DFT results

1. half-Heusler TiPtGe, germanium-site bismuth (Bi_Ge), substituted fraction x = 1/8: DFT (PBE) unit-cell parameter a 6.042 Å, mean dopant-site bond length (CN = 4) 2.716 Å, ΔV_atom/V_atom 2.746 %
2. Bi3V3N8 (space group Pm), neutral native vanadium interstitial, periodic cell with 28 atoms: DFT (PBE) net spin magnetic moment per cell 0.999 Bohr magnetons, maximum local spin moment 0.395 Bohr magnetons
3. PdGa2Al2Ge (space group R3m): DFT (PBE) calculated band gap Eg 0.00 eV
4. ordered CdGe0.5Si0.5O3 (space group R3), silicon-site antimony (Sb_Si), substituted fraction x = 1/4: DFT-LDA (remark: doubtful: it includes the strain energy of another functional's geometry) energy of substitution 4.93 eV
5. SnHfGe2 (space group R3m), Al substituting for Hf, 1 in 7: DFT (PBE) unit-cell parameter a 4.301 Å, length of lattice vector c 21.76 Å, mean dopant-site bond length (CN = 4) 2.545 Å, ΔV_atom/V_atom -1.502 %
6. scheelite-type PbWO4 (space group I41/a): r2SCAN meta-GGA unit-cell parameter a 5.491 Å, length of lattice vector c 12.02 Å, density ρ 8.341 g/cc, average nearest-neighbor distance 1.933 Å, average distance d_avg from W to the 4 nearest atoms 1.798 Å [experimental value: a = 5.451, c = 12.034 Å (scheelite type), density 8.28 g/cm³ (tetragonal)]
7. Hf2ZrS6 (space group C2/m): DFT-LDA calculated direct gap Eg,dir 0.835 eV
8. Fe2Ni3 (space group Immm): EAM (force field) Voigt–Reuss–Hill shear modulus 57.84 GPa, E_Hill 153.3 GPa, Hill-averaged Poisson ratio 0.326, aggregate compressional wave velocity VP 5.124 km/s, polycrystalline shear wave velocity 2.605 km/s, elastic Debye temperature θD 388.3 K
9. germanium monohydride, nanosheet: DFT (PBEsol) ionisation energy 4.88 eV
10. ordered Ca0.5Ba0.5S (space group R-3m): DFT (PBEsol) volume per atom 26.9 Å³ per atom
11. CdZn2O3 (space group P3m1), neutral vacancy on the zinc sublattice (V_Zn) (site 3 of 4), periodic cell with 36 atoms: DFT (PBEsol) mean radial shift ⟨Δr⟩ of the defect's first neighbours (negative if inward) 0.269 Å, largest displacement magnitude among host-lattice atoms 0.302 Å
12. ordered Mg0.8Zn0.2O (space group I4/m), (110) surface, 14.2 Å slab: DFT (PBEsol) CBM depth below vacuum 2.29 eV
13. In2NP (space group P3m1): DFT (PBE) E_f 0.10 eV per atom
14. Sn2GeS2Se4, neutral vacancy on the sulfur sublattice (V_S) (next to 2 Ge and 1 Sn) in a sheet, periodic cell with 27 atoms: HSE06 hybrid DFT (remark: doubtful) ionisation energy 5.70 eV
15. La3Sc (space group P6_3/mmc), (0001) surface, 8.5 Å slab: DFT (PBE) (remark: doubtful: it includes the strain energy of another functional's geometry) surface energy per unit area 0.82 J/m2
16. Hf2ZrTi2S10 (space group C2): PBE+D3(BJ) (remark: doubtful: the gap is so narrow that the bands may be inverted) electron band mass 0.57 m₀
17. GaAlSb2 (space group P-4m2), (100) surface, 10.9 Å film: DFT (PBEsol) CBM depth below vacuum 4.24 eV
18. ordered InP0.5Sb0.5 (space group P3m1), antimony-site tellurium (Te_Sb), substituted fraction x = 1/9: PW91 calculated E_LUMO − E_HOMO 0.000 eV
19. ordered Ba0.75Sr0.25MoO4 (space group P1): r2SCAN+rVV10 calculated largest eigenvalue gap in the neighborhood of the Fermi level 4.399 eV, calculated E_LUMO − E_HOMO 4.399 eV
20. ordered NbAs0.5P0.5 (space group Imm2): DFT (PBEsol) (remark: without LO-TO splitting) ω_max(Γ) 378 cm⁻¹
21. ordered Ba0.5Sr0.5TiO3 (space group R3m), oxygen-site fluorine (F_O) (5-fold site), substituted fraction x = 1/18: DFT (PBEsol) unit-cell parameter a 5.598 Å, length of lattice vector c 13.70 Å, mean dopant-site bond length (CN = 2) 2.175 Å, ΔV_atom/V_atom 0.227 %
22. Hf2IrAgSn2 (space group R3m), neutral Hf interstitial, 24-atom cell, from the pure elements: SCAN (remark: doubtful: it includes the strain energy of another functional's geometry) E_form 2.53 eV
23. B1 magnesium selenide, (110) surface, 5.8 Å slab: DFT (PBE) average nearest-neighbor distance 2.690 Å, distance between the top and bottom atomic planes of the slab 3.941 Å, minimum distance between any two atoms 2.623 Å
24. In3Ga3P5As (space group P3m1), neutral vacancy on the indium sublattice (V_In) (next to 4 P), vs. pure elements, 36 atoms/cell: PET-OMAD-S+D3(BJ) (machine-learned potential) E_form 3.59 eV
25. Si2CGe (space group P3m1): DFT (PBE) unit-cell parameter a 3.462 Å, length of lattice vector c 5.955 Å
26. Ba3HfTi2O9 (space group Cmm2), P substituting for O (next to 2 Hf), 1 in 18: DFT (PBEsol) net spin magnetic moment per cell 1 Bohr magnetons, maximum local spin moment 0.377 Bohr magnetons
27. yttrium hexaboride (space group Pm-3m), neutral vacancy on the yttrium sublattice (V_Y), periodic cell with 28 atoms: DFT-LDA density of electronic states g(E) within roughly 0.4 eV on either side of the Fermi level 0.062 states/eV per atom
28. WNbS3Te (space group P3m1), niobium-site iron (Fe_Nb), substituted fraction x = 1/4: PBE+D3(BJ) (remark: doubtful) density of electronic states g(E) within roughly 0.4 eV on either side of the Fermi level 0.264 states/eV per atom
29. In2SbAs (space group P-4m2): r2SCAN+rVV10 calculated band gap Eg 0.00 eV [experimental value: InAs0.50Sb0.50 (alloy, zinc blende, F-43m): band gap 0.11 eV (film, 5 K, magneto-infrared transmission)]
30. Ga5AlAsSb5 (space group Cm): PET-OMat-S (machine-learned potential) E_f -0.16 eV per atom
31. HfZr2N3 (space group P-3m1), (10-10) surface, 5.5 Å slab: MACE-MPA-0 (machine-learned potential) surface energy per unit area 2.32 J/m2
32. Cd2Mn3Te5 (space group R3m), (11-20) surface, 9.0 Å slab: DFT (PBEsol) (remark: not the ground state) maximum local spin moment 4.293 Bohr magnetons